How well do first-principles methods describe Li3Tl (Fm-3m)?

Volume: expt.: 18.55 Å³/atom (diffraction) | calculated: PBE 18.6 Å³/atom; SCAN 17.75 Å³/atom; WC 18.16 Å³/atom; LDA 16.76 Å³/atom; PET-OMAD-S (machine-learned potential) 17.87 Å³/atom; r2SCAN 18.31 Å³/atom; PET-OMat-S (machine-learned potential) 18.58 Å³/atom; TM 17.54 Å³/atom; SOGGA 17.68 Å³/atom; rev-vdW-DF2 18.63 Å³/atom; HSE06 18.42 Å³/atom; rVV10 18.62 Å³/atom; HISS 18.6 Å³/atom; PBEsol 17.78 Å³/atom
Lattice constant a: expt.: 6.671 Å (diffraction) | calculated: PBEsol 6.577 Å; r2SCAN 6.641 Å